Q: What does LDA (VWN) give for the yttrium ruthenium phosphide YRu$_{2}$P$_{2}$ in I4/mmm (on the lattice of YRu2Ge2)?
A: The DOS within ~0.2 eV of E$_{F}$ is 0.408 states/eV per atom.

Q: What does PBEsol give for In2AlP3 in P3m1?
A: The B$_{0}$ is 72 GPa.

Q: What does PBEsol give for purple plague (AuAl$_{2}$) in Fm$\bar{3}$m (at 10 GPa)?
A: The DOS within ~0.2 eV of E$_{F}$ is 0.293 states/eV per atom, the mean Fermi velocity ⟨v$_{F}$⟩ is 10.94 10⁵ m/s, the free-carrier plasma energy averaged over all directions is 7.768 eV and the direction-averaged ρλ is 9.745 10⁻¹⁶ Ω m².

Task: estimate the PBEsol result for MoTaW2 in P4mm (remark: without LO-TO splitting).
Answer: highest phonon wavenumber at q = 0 (without LO–TO splitting) 248 cm⁻¹

Task: estimate the PET-OMAD-S (machine-learned potential) result for C1 N1 Na1 O1 in R3m.
Answer: mean atomic volume 14 Å^3/atom
Measurements on C1 N1 Na1 O1 (R3m) find a volume of 13.93 Å³/atom (diffraction).

Task: estimate the r²SCAN result for LaPt2B2C in I4/mmm.
Answer: DOS within ~0.2 eV of E$_{F}$ 0.338 states/eV per atom

Q: What does mBJ give for wurtzite CdTe in P63mc (at 4.5 GPa)?
A: The calculated smallest direct gap is 2.026 eV.
When CdTe (P63mc) is measured, the band gap is 1.47 eV (film, UV-Vis absorption).

Task: estimate the r²SCAN result for KAs4O6Br in P6/mmm (on the lattice of KAs4O6Cl).
Answer: average nearest-neighbour interatomic distance 2.060 Å and mean distance between the bromine site and the 24 closest atoms 3.714 Å

Task: estimate the HSE06 result for wurtzite AlN in P63mc (-1.5% uniaxial strain along [11-20]).
Answer: calculated band gap 5.7 eV
Measurements on unstrained AlN (P63mc) find a band gap of 6.3 eV (direct).

Q: What does PBEsol on HSE06 bands + spin-orbit coupling give for Al1 B1 P2 in P3m1?
A: The isotropic average of the electron mobility at room temperature is 607.6 cm² V⁻¹ s⁻¹, the μ$_{e}$ in the basal plane at room temperature is 542.4 cm² V⁻¹ s⁻¹, the c-axis electron mobility at room temperature is 738.0 cm² V⁻¹ s⁻¹, the μ$_{n}$ (∥ strain plane, avg., 300 K) is 640.2 cm² V⁻¹ s⁻¹, the mobility of electrons along the normal to the strained plane at room temperature is 542.4 cm² V⁻¹ s⁻¹ and the hole mobility at room temperature averaged over x, y and z is 272.2 cm² V⁻¹ s⁻¹.

Q: What does PBE give for A15 Mo$_{3}$Ga?
A: The DOS within ~0.2 eV of E$_{F}$ is 0.474 states/eV per atom.

Task: estimate the PET-OMAD-S (machine-learned potential) result for xenotime YPO$_{4}$.
Answer: mean atomic volume 12 Å^3/atom
Experimentally, it has a volume of 11.90 Å³/atom (diffraction).

Task: estimate the PET-OMAD-S (machine-learned potential) result for Cd2 S1 Te1 in P$\bar{4}$m2 (remark: without LO-TO splitting).
Answer: highest phonon wavenumber at q = 0 (without LO–TO splitting) 236 cm⁻¹

Q: What does PBEsol give for body-centered cubic Mo?
A: The elastic stiffness constant C$_{44}$ is 107.3 GPa, the ν$_{H}$ is 0.305, the polycrystalline P-wave velocity is 6.585 km s⁻¹, the polycrystalline shear wave velocity is 3.490 km s⁻¹ and the θ$_{D}$^el is 467.4 K.
In the lab, it shows a C44 of 110 GPa (single crystal, 293 K, ultrasonic), a Poisson's ratio of 0.3, a longitudinal speed of sound of 6300 m/s, or 6.3 km/s (typical value), a transverse speed of sound of 3.41 km/s (bcc, at 2.25 MHz) and a Debye temperature of 460 K (bcc).

Q: What does PBE give for AlHfCN in R3m?
A: The DOS within ~0.2 eV of E$_{F}$ is 0.035 states/eV per atom.

Task: estimate the EAM (force field) result for intermetallic MoCoAgCu in F$\bar{4}$3m.
Answer: G$_{VRH}$ 44.18 GPa, Hill Young's modulus E$_{H}$ 119.7 GPa and ν$_{H}$ 0.355

Q: What does PET-OMAD-S (machine-learned potential) give for MoTi2N3 in I4/mmm?
A: The B$_{0}$ is 274 GPa.

Task: estimate the PBEsol result for ScInN2 in P3m1 (-3% biaxial strain in the (0001) plane, other dimensions held).
Answer: E(ε) − E(0) 31.20 meV/atom and mean in-plane normal stress in the tension-positive convention -11.91 GPa

Q: What does PBEsol give for A15 V$_{3}$Sn?
A: The DOS within ~0.2 eV of E$_{F}$ is 1.478 states/eV per atom.

Task: estimate the PET-OMAD-S (machine-learned potential) result for Na3Y2LuS6 in C2/m.
Answer: polycrystalline shear wave velocity 2.618 km s⁻¹ and θ$_{D}$^el 309.9 K

Q: What does HSE06@PBE give for the mercury lead fluoride HgPb$_{3}$F$_{8}$ in Pm$\bar{3}$m?
A: The calculated band gap is 4.5 eV.

Q: What does HSE06@PBE give for wurtzite SiC (+4.5% biaxial strain in the (10-10) plane)?
A: The calculated band gap is 2.8 eV.
As measured, unstrained SiC (2H, P63mc) has a band gap of 3.3 eV (indirect).

Task: estimate the r²SCAN+rVV10 result for the magnesium silicide Mg$_{2}$Si in Fm$\bar{3}$m (-1.5% uniaxial strain along [001]).
Answer: mean atomic volume 21 Å^3/atom
When unstrained Mg2Si (Fm-3m) is measured, the volume is 21.34 Å³/atom (diffraction).

Task: estimate the RPBE result for the cadmium zinc sulfide CdZnS$_{2}$ in P$\bar{4}$m2 (+2.4% biaxial strain in the (001) plane, other dimensions held).
Answer: E(ε) − E(0) 9.145 meV/atom and mean in-plane normal stress in the tension-positive convention 2.526 GPa